{"formula": "KCu2TaSe4", "sg": "Ama2", "case": "+2% biaxial strain in the (010) plane", "xc": "PET-MAD-S 1.6 (machine-learned potential)", "mean atomic volume [Å^3/atom]": 26.8, "experiment": "unstrained KCu2TaSe4 (Ama2): volume = 25.52 Å³/atom (diffraction)"}
{"formula": "HfPdTe2S2", "sg": "P2/m", "xc": "DFT (PBEsol)", "mean atomic volume [Å^3/atom]": 22.3}
{"formula": "GaAlSb2", "sg": "P-4m2", "case": "-3% biaxial strain in the (001) plane", "xc": "DFT (PBE)", "mean atomic volume [Å^3/atom]": 29.1}
{"formula": "Cr2NiO3", "sg": "P-3m1", "xc": "DFT (PBE)", "mean atomic volume [Å^3/atom]": 9.9}